Y3Li4Ge4 (Immm); PBEsol; volume 18 Å^3/atom
CuNiY (No. 51); MACE-MPA-0 (machine-learned potential); volume 18 Å^3/atom
CaFeCoSiGe (P4mm); vdW-DF2; volume 17 Å^3/atom
Mn3Si (Fm-3m), +0.5% uniaxial strain along [111]; PBEsol (remark: doubtful); volume 11 Å^3/atom [measured: unstrained Mn3Si (Fm-3m): volume = 11.67 Å³/atom (diffraction)]
ordered CdS₀.₂₅Se₀.₅Te₀.₂₅ (No. 115), -0.5% uniaxial strain parallel to [001]; HSE06; volume 30 Å^3/atom
Co7Ag (P-6m2); PBEsol; volume 11 Å^3/atom
Al₂CoLu (No. 63); PBEsol; volume 16 Å^3/atom
C₁₂H₆N₂O₂S₂ (No. 14), at p = 2 GPa; r²SCAN+D3(BJ); volume 10 Å^3/atom [measured: C12H6N2O2S2 (P21/c) at ambient pressure: volume = 11.47 Å³/atom (171 K, diffraction)]